Computed values

r²SCAN predicts that YScGe2O7 (C2) has a volume per atom of 13.2 Å³/atom. Experimentally, TiN (Fm-3m) has a volume of 9.51 Å³/atom (diffraction). PBEsol gives tetragonal titanium nitride (I4/mmm, tetragonal) a volume per atom of 9.3 Å³/atom. Measurements on unstrained Ag (Fm-3m) find a volume of 16.87 Å³/atom (diffraction). PBEsol+D3(BJ) gives face-centered cubic silver (-1.5% (111) biaxial strain) (remark: doubtful: the k-mesh, or the interpolation on it, may be too coarse) a volume per atom of 15.6 Å³/atom. PBEsol predicts that orthorhombic GaIn₅P₄Sb₂ (Pmm2, orthorhombic) has a volume per atom of 27.3 Å³/atom. PET-OMAD-S (machine-learned potential) predicts that cubic Ta-Ru compound Ta₁₅Ru (Pm3̄m, cubic) (under 10 GPa) has a volume per atom of 16.5 Å³/atom. r²SCAN predicts that Sb3N5 (C2/c) has a volume per atom of 17.2 Å³/atom. PET-MAD-S 1.6 (machine-learned potential) predicts that rhombohedral CaTcF₆ (calcium technetium fluoride) (R3̄, rhombohedral) (-3% (0001) biaxial strain) (remark: doubtful: the cell's symmetry or starting geometry may have kept it from a lower structure) has a volume per atom of 18.0 Å³/atom. r²SCAN predicts that hexagonal Mg₄CuPdGe₂ (magnesium copper palladium germanide) (P6̄m2, hexagonal) (-1% [11̄00] uniaxial strain) has a volume per atom of 17.6 Å³/atom. Experimentally, unstrained Pd2Si (P-62m) has a volume of 13.94 Å³/atom (diffraction). SevenNet-0 (machine-learned potential) predicts that hexagonal palladium silicide (P6̄2m, hexagonal) (-1.5% [112̄0] uniaxial strain) has a volume per atom of 14.6 Å³/atom. rev-vdW-DF2 gives rhombohedral PbSSeZn (R3m, rhombohedral) a volume per atom of 27.7 Å³/atom. HSE12 predicts that hexagonal Nb-Ru-Co compound NbRuCo (P6₃/mmc, hexagonal) has a volume per atom of 13.3 Å³/atom. r²SCAN predicts that monoclinic Hf-Ti-Au compound HfTiAu₂ (C2/m, monoclinic) (+1.2% [100] uniaxial strain) has a volume per atom of 18.2 Å³/atom. r²SCAN predicts that tetragonal Y₂MnNi₄As₃ (yttrium manganese nickel arsenide) (P4̄m2, tetragonal) has a volume per atom of 15.7 Å³/atom. HSE12s+SOC predicts that rhombohedral Hf-Zr-Pt-Li compound Hf₃Zr₃PtLi (R3, rhombohedral) has a volume per atom of 20.5 Å³/atom. PET-OMat-S (machine-learned potential) gives monoclinic Hg₃Zn₂Te₅ (mercury zinc telluride) (Cm, monoclinic) a volume per atom of 33.8 Å³/atom. PET-OMat-S (machine-learned potential) gives In3Ga2BSb6 (P3m1) (+1% biaxial strain in the (11-20) plane) a volume per atom of 31.6 Å³/atom. r²SCAN gives tetragonal AlBNa₂O₄ (I4̄, tetragonal) a volume per atom of 10.3 Å³/atom. PBEsol gives tetragonal W-Cr-Ir compound WCrIr₆ (P4/mmm, tetragonal) a volume per atom of 14.0 Å³/atom. PET-MAD-S 1.6 (machine-learned potential) predicts that Hg4Zn2S3Te3 (P3m1) (at 1.5 GPa) has a volume per atom of 27.5 Å³/atom. r²SCAN gives CeLi2Zn3 (P6/mmm) a volume per atom of 17.4 Å³/atom. As measured, C10H22 (P-1) at ambient pressure has a volume of 7.93 Å³/atom (150 K, diffraction). r2SCAN+D3(BJ) gives C10H22 (P-1) (at 0.5 GPa) a volume per atom of 7.0 Å³/atom. PET-OMat-S (machine-learned potential) predicts that cubic AsAuSb (P2₁3, cubic) (under 4 GPa) has a volume per atom of 22.3 Å³/atom. In the lab, PbF4 (I4/mmm) shows a volume of 14.48 Å³/atom (diffraction). HSE06+D3 gives cubic lead tetrafluoride (I4̄3m, cubic) (remark: doubtful: two programs disagree under rev-vdW-DF2) a volume per atom of 14.5 Å³/atom. SevenNet-l3i5 (machine-learned potential) gives tetragonal ScAg₅As (scandium silver arsenide) (P4/mmm, tetragonal) a volume per atom of 19.9 Å³/atom. PET-OMAD-S+D3(BJ) (machine-learned potential) predicts that rhombohedral Cd₃Zn₅Te₈ (cadmium zinc telluride) (R3m, rhombohedral) (under 1.5 GPa) has a volume per atom of 28.3 Å³/atom. r²SCAN predicts that hexagonal Nb-Cr-Fe compound Nb₂CrFe₃ (P6₃/mmc, hexagonal) (+1.2% [0001] uniaxial strain) (remark: doubtful) has a volume per atom of 13.8 Å³/atom. Experimentally, C28H18N2O2 (P21/c) at ambient pressure has a volume of 9.75 Å³/atom (296 K, diffraction). optPBE-vdW predicts that monoclinic C₂₈H₁₈N₂O₂ (P2₁/c, monoclinic) (under 1.5 GPa) has a volume per atom of 8.8 Å³/atom. SCAN gives RuAl2 (I4/mmm) a volume per atom of 13.5 Å³/atom. PET-MAD-S 1.6 (machine-learned potential) predicts that trigonal Ge₈Si₃Sn (P3m1, trigonal) has a volume per atom of 23.2 Å³/atom. Measurements on KNbO3 (Amm2) find a volume of 12.94 Å³/atom (diffraction). HSE06 predicts that orthorhombic potassium niobate (Amm2, orthorhombic) has a volume per atom of 13.0 Å³/atom. Measurements on PbS (Fm-3m) find a volume of 25.91 Å³/atom (150 K, diffraction). rSCAN predicts that PbS (Pm-3m) has a volume per atom of 23.9 Å³/atom. PET-OMAD-S (machine-learned potential) gives WTa (Cmme) a volume per atom of 16.6 Å³/atom.